{"formula": "scandium indium nitride (Sc2InN3)", "sg": "C2/m, #12", "case": "under biaxial strain of +1.6% in the (001) plane", "xc": "GGA-PBE", "E_strain [meV atom⁻¹]": 6.029, "avg. in-plane stress (+ = tension) [GPa]": 5.033}
{"formula": "PbSi2N4", "sg": "P21/m", "xc": "GFN1-xTB (tight binding)", "calculated minimum direct energy gap [eV]": 1.031}
{"formula": "In6AlP4As3", "sg": "R3m, #160", "case": "+1% [0001] uniaxial strain", "xc": "DFT-LDA", "cell volume per atom [A^3/atom]": 25.7}
{"formula": "wurtzite magnesium telluride", "case": "+1.5% (0001) biaxial strain, out-of-plane dimension fixed", "xc": "rSCAN", "me* [m₀]": 0.19}
{"formula": "Sn2Ge3Si3", "sg": "Cm", "case": "+1% uniaxial strain along [100]", "xc": "optB88-vdW", "near-Fermi-level density of states (DOS, window half-width ≈ 0.2 eV) [states/eV per atom]": 0.044}
{"formula": "1T-palladium ditelluride", "case": "ε = +2% along [1-100], all other strain components zero", "xc": "MACE-MPA-0 (machine-learned potential)", "lowest ω_opt(Γ) (< 0 if imaginary) [1/cm]": 60.61}
{"formula": "potassium lanthanum tin oxide (KLaSn2O6)", "sg": "I-42m, #121", "case": "under biaxial strain of -0.75% in the (001) plane", "xc": "GGA-PBEsol", "E_strain [meV atom⁻¹]": 1.459, "avg. in-plane stress (+ = tension) [GPa]": -2.107}
{"formula": "CaAl2Si2", "sg": "P-3m1", "case": "+2% biaxial strain in the (0001) plane", "xc": "GGA-PBEsol", "cell volume per atom [A^3/atom]": 21.2, "lab value": "unstrained CaAl2Si2 (P-3m1): volume 21.11 Å³/atom (diffraction)"}
{"formula": "rutile SnO2", "sg": "P42/mnm", "case": "-1.5% uniaxial strain along [001]", "xc": "HSE06@PBE", "calculated band gap [eV]": 2.83, "lab value": "unstrained SnO2 (rutile, P42/mnm): band gap 3.59 eV (direct forbidden)"}
{"formula": "BiTe", "sg": "P-3m1", "xc": "r2SCAN+D4", "calculated band gap [eV]": 0.00}
{"formula": "Zr9Cr4Ni intermetallic", "sg": "P63/mmc, #194", "xc": "GGA-PBE", "net magnetization [μB/atom]": 0.04}
{"formula": "CdZnGeO4", "sg": "Imma, #74", "xc": "GGA-PBEsol", "distance from oxygen to the furthest atom in its first coordination sphere [angstrom]": 2.206}
{"formula": "trigonal selenium", "sg": "P3121, #152", "xc": "LAK", "single-crystal elastic constant C33 [GPa]": 78.13, "single-crystal elastic constant C44 [GPa]": 11.29, "Poisson's ratio (Voigt–Reuss–Hill average)": 0.295, "longitudinal acoustic velocity (polycrystalline average) [km s⁻¹]": 2.580, "aggregate shear-wave velocity VS [km s⁻¹]": 1.390, "Debye temperature from elastic wave velocities [K]": 146.5, "lab value": "C33 76.1 GPa (trigonal, single crystal, 298 K), C44 18.3 GPa (single crystal), Poisson's ratio 0.27 (trigonal, isotropic value calculated from elastic data), longitudinal speed of sound 3350 m/s (293 K), Debye temperature 151.7 K (hexagonal, calorimetric); Se (amorphous): transverse speed of sound 0.96 km/s (290 K)"}
{"formula": "ZrNbMn", "sg": "Imma", "xc": "SevenNet-0 (machine-learned potential)", "remark": "doubtful: it relaxed to a cell whose proportions differ from the given one's by over 8%", "formation energy [eV/atom]": 0.04}
{"formula": "Tm6Ni2Ga intermetallic", "sg": "Immm, #71", "xc": "GGA-PBE", "lattice constant a [angstrom]": 9.140, "unit-cell parameter b [angstrom]": 9.396, "c-axis lattice parameter [angstrom]": 9.807}
{"formula": "defect chalcopyrite cadmium gallium selenide", "xc": "MACE-MPA-0 (machine-learned potential)", "formation energy [eV/atom]": -0.64}
{"formula": "Heusler LiNi2Sn", "xc": "GGA-PBEsol", "formation energy [eV/atom]": -0.29}
{"formula": "ZrSeTe", "case": "isolated sheet", "xc": "PW91", "remark": "doubtful", "VBM depth below vacuum [eV]": 5.72}
{"formula": "tantalum niobium oxide (Ta3NbO10)", "sg": "Pmm2, #25", "case": "+1.5% (001) biaxial strain, out-of-plane dimension fixed", "xc": "GGA-PBEsol", "calculated band gap [eV]": 1.50}
{"formula": "TiSiC2", "sg": "Ima2, #46", "xc": "GGA-PBEsol", "bulk modulus [GPa]": 189}
{"formula": "SnMgGe2N4", "sg": "Cm, #8", "case": "under biaxial strain of +2.4% in the (001) plane", "xc": "GGA-PBEsol", "distance from nitrogen to the furthest atom in its first coordination sphere [angstrom]": 2.067, "out-of-plane strain normal to (001) [%]": -1.337}
{"formula": "BiSbSeTe2", "case": "isolated sheet", "xc": "PBE+D3(BJ)", "directionally averaged hole effective mass (harmonic mean) [m₀]": 0.283}
{"formula": "magnesium zinc oxide (MgZnO2)", "sg": "P3m1, #156", "case": "-3% [0001] uniaxial strain", "xc": "GGA-PBEsol", "E_strain [meV atom⁻¹]": 3.266, "uniaxial normal stress (compression negative) [GPa]": -2.516}
{"formula": "iron nickel boride (Fe3NiB2)", "sg": "Fmm2, #42", "case": "-3% [001] uniaxial strain", "xc": "GGA-PBEsol", "cell volume per atom [A^3/atom]": 8.6}